GaIn3As3Sb in R3m, No. 160, germanium at the gallium position (Ge_{Ga}), 1 of 4 replaced; HSE; calculated highest occupied to lowest unoccupied eigenvalue gap 0.000 eV
NbRuO4 in P-421m, No. 113, (001) facet, 11.5 Å thick layer; r²SCAN; D(E) averaged from about 0.2 eV below to about 0.2 eV above E_F 0.367 states/eV per atom
AlCu2Ca in P63/mmc, No. 194, (10-10) facet, 7.3 Å thick layer; r²SCAN; work function φ 3.11 eV
scheelite-type hafnium germanate, lithium at the germanium position (Li_{Ge}), 1 of 8 replaced; r2SCAN+rVV10; total spin moment per cell 3 Bohr magnetons; maximum spin magnetic moment on a single atom 0.518 Bohr magnetons
Ga2ZnAgSc4 in R-3m, No. 166, neutral gallium vacancy defect (Vac_{Ga}), 32-atom supercell; LDA; D(E) averaged from about 0.4 eV below to about 0.4 eV above E_F 0.888 states/eV per atom
CdHg3ZnTe5 in C2, Ga substituting for Hg (site 2 of 3), 1 in 9; r²SCAN; lattice parameter along the a axis 6.454 angstrom; b-axis lattice constant 32.56 angstrom; c-axis length 4.557 angstrom; average nearest-neighbor distance at the 4-coordinate dopant site 2.725 angstrom; volume change per atom -0.077 %
InCdSbTe in R3m, No. 160, bismuth at the antimony position (Bi_{Sb}), 1 of 7 replaced; GGA-PBEsol; ΔE_sub 0.30 eV
Rb2Na2ThO4 in C2/m, Ca substituting for Na, 1 in 6; r²SCAN; lattice parameter along the a axis 13.35 angstrom; b-axis lattice constant 3.744 angstrom; c-axis length 9.192 angstrom; average nearest-neighbor distance at the 4-coordinate dopant site 2.266 angstrom; volume change per atom 3.239 %
Zn2Au2Ti in Cmcm, No. 63, (001) facet, 6.5 Å thick layer; r²SCAN; work function φ 4.43 eV
CuSiO3 (copper(II) metasilicate) in Pmma, No. 51, germanium at the copper position (Ge_{Cu}), 1 of 6 replaced; DD-r2SCANH (remark: not the ground state; doubtful); calculated largest energy gap near the Fermi level 4.704 eV; vs observed: undoped CuSiO3 (dehydrated dioptase, R-3): band gap = 3.52 eV (powder, 300 K, UV-VIS reflectance)
SrLaGaO4 in I4mm, (100) surface, 7.7 Å film; HSE; average nearest-neighbour interatomic distance 2.097 angstrom; slab thickness between the outermost nuclei 6.173 angstrom; minimum interatomic distance 1.889 angstrom
Tl2Li5 in R-3m, No. 166, cadmium at the thallium position (Cd_{Tl}), 1 of 8 replaced; r2SCAN+rVV10 (remark: doubtful: it includes the strain energy of another functional's geometry); ΔE_sub 0.30 eV